{"formula": "InSbSe₃", "sg": "Cmc2₁, No. 36", "case": "+3% uniaxial strain along [100], other dimensions held", "xc": "evGW@r2SCAN", "calculated electronic band gap [eV]": 0.59, "lab value": "unstrained InSbSe3 (α, orthorhombic): band gap 1.1 eV"}
{"formula": "ZrPdSn", "sg": "P6₃mc, No. 186", "xc": "LAK", "electronic DOS in a window of about ±0.2 eV centered on the Fermi energy [states/eV per atom]": 0.245}
{"formula": "CoNi₂", "sg": "I4/mmm, No. 139", "case": "+1% biaxial strain in the (001) plane", "xc": "r²SCAN", "average volume per atom [Å^3/atom]": 10.7}
{"formula": "Ti₂W", "sg": "I4/mmm, No. 139", "case": "-3% biaxial strain in the (001) plane", "xc": "LDA", "calculated electronic band gap [eV]": 0.00}
{"formula": "TiRu₂", "sg": "Fd-3m, No. 227", "xc": "HISS+SOC", "Poisson's ratio ν_H in the Hill approximation": 0.436, "polycrystalline P-wave velocity [km/s]": 5.741, "polycrystalline shear wave velocity [km/s]": 1.927, "θ_D from the mean sound velocity [K]": 266.3}
{"formula": "AlSCl", "sg": "P3m1, No. 156", "case": "+1.5% uniaxial strain along [1-100]", "xc": "revPBE0", "calculated direct gap E_g,dir [eV]": 5.897}
{"formula": "La₂Cu₂SbP", "sg": "P-6m2, No. 187", "xc": "HSE06", "electronic DOS in a window of about ±0.2 eV centered on the Fermi energy [states/eV per atom]": 0.641}
{"formula": "CuInSnS4", "sg": "I-4", "xc": "HSE12s", "calculated direct gap E_g,dir [eV]": 1.992, "lab value": "CuInSnS4 (I-4): band gap 1.4 eV (nanostructure, UV-vis absorption)"}
{"formula": "L21 MgNi₂Sb", "xc": "optB88-vdW", "E_form [eV atom⁻¹]": -0.23}
{"formula": "CdGa₄Sb₄Te", "sg": "R3m, No. 160", "xc": "r²SCAN", "m_h* (harmonic average over directions) [m₀]": 0.057}
{"formula": "AgInTe2", "sg": "P3m1", "xc": "MACE-MPA-0 (machine-learned potential)", "E_form [eV atom⁻¹]": -0.27, "lab value": "AgInTe2 (I-42d): formation enthalpy -115 kJ/mol, or -0.298 eV per atom (at 298 K, by electromotive force measurements)"}
{"formula": "Ta₆Te₃S", "sg": "Amm2, No. 38", "xc": "vdW-DF3-opt2", "average volume per atom [Å^3/atom]": 21.6}
{"formula": "La2HfN", "sg": "Immm", "xc": "HSE06", "remark": "without LO-TO splitting", "highest Γ-point phonon frequency [cm⁻¹]": 478}
{"formula": "Zn2Si", "sg": "R-3m", "xc": "MACE-MPA-0 (machine-learned potential)", "average volume per atom [Å^3/atom]": 16.8}
{"formula": "YCoAl₂", "sg": "Cmcm, No. 63", "xc": "PET-OMat-S (machine-learned potential)", "remark": "without LO-TO splitting", "highest Γ-point phonon frequency [cm⁻¹]": 335}
{"formula": "Mg₃CdS₄", "sg": "P-43m, No. 215", "xc": "N12-SX", "calculated electronic band gap [eV]": 4.02}
{"formula": "TiPt₄Al", "sg": "Cmmm, No. 65", "xc": "r²SCAN", "ρ [g cm⁻³]": 15.72, "mean nearest-neighbour (NN) spacing [angstrom]": 2.623, "cell parameter a [angstrom]": 4.057, "length of lattice vector b [angstrom]": 11.19, "c-axis length [angstrom]": 3.982, "mean distance between the platinum site and the 14 closest atoms [angstrom]": 2.934}
{"formula": "Hf2W3", "sg": "R-3m", "xc": "HSE06", "lowest zone-centre optic mode frequency (negative when imaginary) [cm⁻¹]": 120.1}
{"formula": "Zn₄InGaO₇", "sg": "P6₃/mmc, No. 194", "case": "-3.6% biaxial strain in the (11-20) plane, other dimensions held", "xc": "PBE0", "calculated direct gap E_g,dir [eV]": 3.716}
{"formula": "YHfRuAg", "sg": "P4mm, No. 99", "xc": "PET-MAD-S 1.6 (machine-learned potential)", "E_form [eV atom⁻¹]": -0.45}
{"formula": "SrHfNiAs2", "sg": "I-4m2", "xc": "PBEsol", "lowest zone-centre optic mode frequency (negative when imaginary) [cm⁻¹]": 82.67}
{"formula": "Y₃InN", "sg": "Pm-3m, No. 221", "xc": "r2SCAN+rVV10", "average volume per atom [Å^3/atom]": 22.0}
{"formula": "Hf2CdN", "sg": "Cmcm", "xc": "HSE06", "electronic DOS in a window of about ±0.2 eV centered on the Fermi energy [states/eV per atom]": 0.303}
{"formula": "MgScRuCu", "sg": "F-43m, No. 216", "xc": "MACE-MPA-0 (machine-learned potential)", "G_Hill [GPa]": 39.88, "VRH-averaged elastic modulus E [GPa]": 107.0, "C11 [GPa]": 142.3, "C12 [GPa]": 98.10, "C44 [GPa]": 59.19, "Poisson's ratio ν_H in the Hill approximation": 0.342}